Calculated properties

formula  symmetry  system  functional  remark  result  observed
Al2CuAg2  I4/mmm  on the lattice of Ag2CuIn2  HISS  -  calculated bandgap energy 0.0 eV  -
Bi2O3  P31c  -2.4% biaxial strain in the (0001) plane  HSE06  -  calculated minimum direct energy gap 2.412 eV  unstrained Bi2O3 (β, tetragonal, P-421c): band gap 2.58 eV
Hg3Mg2S4Se  Imm2  -  r2SCAN  -  harmonic average of the effective mass of holes over crystal directions 0.313 mₑ  -
Pb4PdPtCa2  Amm2  on the lattice of Ba2PtPdPb4  PBEsol  -  density of states N(E) averaged over approximately E_F ± 0.2 eV 0.454 states/eV per atom  -
Hf4Si2GeZn  P-6m2  -  HSE06  -  calculated bandgap energy 0.0 eV  -
ordered BCl0.5Br2.5  Pm  -  rev-vdW-DF2  -  V/N 30 Å³ per atom  -
Ca2K3F7  I4/mmm  -  r2SCAN  -  strong-absorption onset (α = 10 μm⁻¹) 8.369 eV; reflectivity at 589 nm 2.873 %; optical constant n at 589 nm 1.408; extinction coefficient κ (λ = 589 nm) 0.000; optical constant n at 193 nm 1.519; extinction coefficient κ (λ = 193 nm) 0.000  -
NiZrSi  P-62m  -  PET-OMat-S (machine-learned potential)  -  elastic constant C44 115.9 GPa; ν_VRH 0.304; speed of sound (longitudinal, polycrystalline) 6.072 km s⁻¹; v_t (polycrystal) 3.222 km s⁻¹; Debye characteristic temperature from elastic data 434.1 K  -
PbAuY  P63/mmc  -  HSE06  -  density of states N(E) averaged over approximately E_F ± 0.2 eV 0.368 states/eV per atom; G_VRH 33.72 GPa; modulus of elasticity (Hill average) 87.89 GPa; elastic constant C11 146.9 GPa; elastic constant C12 81.29 GPa; elastic constant C13 43.08 GPa  -
AlRu6Ni  P4/mmm  -  MACE-MPA-0 (machine-learned potential)  without LO-TO splitting  highest optical phonon frequency at Γ 259 cm⁻¹  -
C14H16N2Te6  P-1  at 4 GPa  HSE06+D3(BJ)  -  calculated bandgap energy 0.6 eV  -
PdZr2Si2  P4/mbm  -  PBEsol  -  density of states N(E) averaged over approximately E_F ± 0.2 eV 0.419 states/eV per atom  -
Sn4CdSe5  I4/m  -  HSE06  -  calculated bandgap energy 0.2 eV  -
NbTa2PO10  Cm  -  PET-OMat-S (machine-learned potential)  -  frequency of the lowest Γ-point optical mode (negative values denote imaginary frequencies) 66.01 cm⁻¹  -
LaLuO3  P3m1  +0.75% uniaxial strain along [11-20]  HSE06@PBE  -  calculated bandgap energy 6.0 eV  LaLuO3 (Pnma): optical gap 5.6 eV (at an unstated temperature, on a single crystal)
TiNi2  Immm  on the lattice of VNi2  BEEF-vdW  -  density of states N(E) averaged over approximately E_F ± 0.2 eV 0.789 states/eV per atom; ⟨v_F⟩ 3.414 10⁵ m/s  -